Al4N3P in P-6m2 by r²SCAN+D3(BJ) => directionally averaged hole effective mass (harmonic mean) 1.678 mₑ
AlGa2LuO6 in R3 by GGA-PBE => ε(0) 16
Sn2Si6C5Ge3 in P3m1 by TPSS (remark: doubtful: it includes the strain energy of another functional's geometry) => ΔHf 0.2 eV atom⁻¹
cubic ScPb2TaO6 in Fm-3m by HSEsol => calculated VBM–CBM gap 4.0 eV
MoIrO5 in Amm2, (001) plane strained biaxially by -0.8% by SevenNet-0 (machine-learned potential) => volume 14 Å³/atom
InSe, two-dimensional (2D) nanosheet by PBE+D3(BJ) => electron affinity 4.4 eV
simple cubic BiBaO3, initialized in Pm-3m symmetry by GGA-PBEsol => volume 17 Å³/atom; vs experimental value: BiBaO3 (C2/m): volume = 16.51 Å³/atom (diffraction)
Ag2KAsO4 in I-42m, under uniaxial strain of +3% in the [110] direction by r2SCAN meta-GGA => calculated VBM–CBM gap 0.5 eV
MnFeCo2 in P2/m, +3% uniaxial strain along [100] by MEAM (force field) => volume 12 Å³/atom
ReMoS2Se2 in P-6m2 by r²SCAN+D3(BJ) => ΔHf -0.6 eV atom⁻¹
SiO2 in P6222, +1% uniaxial strain along [0001] by BKS (force field) => E_strain 0.450 meV atom⁻¹, applied uniaxial stress (σ > 0 for tension) 1.058 GPa
Ag in P6/mmm by GGA-PBE => volume 18 Å³/atom; vs experimental value: Ag (Fm-3m): volume = 16.87 Å³/atom (diffraction)